PrB6 (Pm-3m): calculated and measured properties

C11: calculated: MACE-MPA-0 (machine-learned potential) 402.3 GPa; r2SCAN 483 GPa | expt.: 471 GPa (single crystal, 200 K, ultrasonic)
C44: calculated: r2SCAN 81.4 GPa; MACE-MPA-0 (machine-learned potential) 60.83 GPa | expt.: 67 GPa (single crystal, 200 K, ultrasonic)
Lattice constant a: calculated: revPBE+D3 4.108 Å; PBEsol 4.12 Å; PBE+D3 4.116 Å; optB86b-vdW 4.139 Å; HSE06 4.131 Å; BEEF-vdW 4.145 Å; vdW-DF2 4.18 Å; r2SCAN 4.14 Å; BLYP 4.176 Å; HSEsol 4.114 Å; PBE0 4.13 Å; PBE 4.144 Å; r2SCAN-L 4.139 Å; LDA 4.089 Å | expt.: 4.13 Å (cubic, X-ray diffraction); 4.129 Å (CaB6 type)
Volume: calculated: HSE06 10.07 Å³/atom; PBE 10.18 Å³/atom; optB86b-vdW 10.13 Å³/atom; rev-vdW-DF2 10.09 Å³/atom; optB88-vdW 10.16 Å³/atom; LDA 9.77 Å³/atom; PBE0 10.06 Å³/atom; r2SCANh 10.11 Å³/atom; revPBE 10.33 Å³/atom; vdW-DF2 10.43 Å³/atom; vdW-DF3-opt2 10.06 Å³/atom; LAK 10.26 Å³/atom; r2SCAN 10.14 Å³/atom; PBEsol 9.99 Å³/atom | expt.: 10.00 Å³/atom (diffraction)